First-principles data

With G0W0 with spin-orbit coupling, we obtain for Ba5Ta4O15 in P-3m1 a calculated band gap of 4.98 eV. When it is measured, the band gap is 3.98 eV (powder, UV-vis diffuse reflectance). With band alignment in G0W0 (on r2SCAN's bands), we obtain for the (100) surface of NaGaO2 in Pna21 an ionisation energy by G0W0 of 8.12 eV and an electron affinity by G0W0 at the most stable face of 2.29 eV. Calculations on Ti3Zn2Ga in Cmmm with r²SCAN yield a magnetic moment of 0.00 μB per atom. With r²SCAN, we obtain for neodymium iridium germanide (NdIrGe) in Pnma a density of 11.30 g/cm³, an energy above competing phases of 10 meV/atom and a states at Fermi level of 0.56 per eV per atom. With RPBE, we obtain for a (010)-oriented surface of Ca-Cu compound Ca3Cu4 in Cmcm an adsorption energy of H by RPBE of -0.31 eV, an adsorption energy of S by RPBE of -2.45 eV and an adsorption energy of H less that of S by RPBE of 2.14 eV. With r²SCAN, we obtain for Sc3SiTe2 in C2/m an elongation of the equilibrium shape of 1.01, a flatness of the equilibrium shape of 1, a share of the equilibrium shape on its main form of face of 67 %, a mean surface energy of the equilibrium shape of 0.569 J/m², a formation energy of a 5 nm particle of -1.071 eV per atom and a sphericity of the equilibrium shape of 0.81. Calculations on IrS4 in P21/m with r2SCAN+rVV10 yield a density of 5.22 g/cm³, an energy above competing phases of 60 meV/atom and a cohesive energy of 4.26 eV/atom. Calculations on copper molybdenum oxide (Cu3Mo2O10) in P21/c with r²SCAN yield a bulk modulus of 36 GPa. Calculations on Nb3Mo3Al2 in R32 with r²SCAN yield a volume of 16.2 Å³ per atom. With r²SCAN, we obtain for a (10-10)-oriented surface of Th-Fe compound ThFe5 in P6/mmm a surface energy of 1.89 J/m². With r2SCANh, we obtain for ZrTi15Sn8O48 in C2 a calculated band gap with spin-orbit coupling of 3.30 eV, a density of 5.42 g/cm³ and an energy above competing phases of 61 meV/atom. With HSE06, we obtain for TiSn4O10 in P-421m a calculated least direct gap of 3.18 eV, a calculated band gap with spin-orbit coupling of 3.19 eV, a density of 6.47 g/cm³ and an energy above competing phases of 23 meV/atom. With the study of doping limits (r2SCAN, against HSE06's band edges), we obtain for chalcopyrite magnesium silicon phosphide a p-type doping limit above the valence-band top of 0.29 eV and a n-type doping limit below the conduction-band bottom of -0.44 eV. With r²SCAN, we obtain for the (11-20) surface of GaAlAsP in R3m an ionization energy of 5.52 eV. Calculations on the (31-1) surface of Zr2CoSi2 in C2/m with r2SCAN+rVV10 yield a work function of 4.14 eV. With RPBE, we obtain for a (001)-oriented surface of K2NiF4-type Ba2ZrO4 (remark: on (001), next to Ba and O) an energy of H2's fragments side by side in RPBE of 0.10 eV. With RPBE, we obtain for the (112) surface of SrZnIn3 in I4mm (remark: on the Zn side of (112), N next to Sr, H to In, Sr and Zn) a barrier to splitting gaseous NH3 in RPBE of 1.15 eV, a barrier to splitting adsorbed NH3 in RPBE of 1.72 eV and a transition-state energy for splitting NH3 in RPBE of 1.155 eV. Calculations on interstitial H in Mg2InSbN4 in Pmn21 with r²SCAN yield a volume that one added H atom takes up of 12.3 Å³ and a change of the cell's net moment with one H atom added of 0.00 μB. With HSE06, we obtain for In7GeIrO8 in F-43m a calculated band gap of 1.38 eV. Calculations on calcium nitride in R-3c with G0W0 from r2SCAN yield a calculated least direct gap by G0W0 with spin-orbit coupling of 1.98 eV and a calculated excess of the least direct gap over the band gap by G0W0 with spin-orbit coupling of 0.09 eV. With r²SCAN, we obtain for Fe2Co3 in I4/mmm a density of 8.48 g/cm³, an energy above competing phases of 0 meV/atom, a cohesive energy of 4.86 eV/atom and a states at Fermi level of 0.42 per eV per atom. Calculations on Fe4Co3 in R-3m with r²SCAN yield a largest atomic moment of 2.87 μB, a magnetisation of 2.43 T, a size of the spin polarisation at Fermi level of 42 % and a lead of parallel spins over the best other order of 155 meV per magnetic atom. With r²SCAN, we obtain for a (001)-oriented surface of titanium copper nitride (Ti2CuN) in Cmcm a work function of 3.90 eV. With HSE06, we obtain for InGaAsP in Pmm2 a calculated band gap of 1.15 eV. Calculations on NaCl-type praseodymium bismuthide with r²SCAN yield a bulk modulus of 54 GPa. Calculations on Ba3O2Br in P-3m1 with r²SCAN yield a density of 5.74 g/cm³, an energy above competing phases of 88 meV/atom, a cohesive energy of 4.62 eV/atom and a states at Fermi level of 0.29 per eV per atom. With r²SCAN, we obtain for Ti2GeO6 in Ibam a volume of 17.2 Å³ per atom. With r²SCAN, we obtain for Sr24Ca7GeO32 in R3m a formation energy of -2.94 eV per atom. With r²SCAN, we obtain for a (0001)-oriented surface of calcium nickel phosphide (Ca2Ni6P3) in P-62m (remark: on the Ca2Ni3 side of (0001), C next to Ca and Ni, H to Ni) a barrier to splitting gaseous CH4 in r2SCAN of 0.492 eV, a barrier to splitting adsorbed CH4 in r2SCAN of 0.65 eV, a transition-state energy for splitting CH4 in r2SCAN of 0.49 eV and an energy of CH4's fragments side by side in r2SCAN of -1.16 eV. With r2SCAN+U, we obtain for Ba3VO5 in I4/mcm a density of 5.74 g/cm³ and an energy above competing phases of -7 meV/atom. With r²SCAN, we obtain for a (20-1)-oriented surface of Cu5Ge2Se7 in C2 a surface energy of 0.44 J/m². Calculations on strontium protactinium molybdenum fluoride (Sr7Pa4MoF44) in P1 with HSE06 yield a calculated least direct gap of 3.50 eV.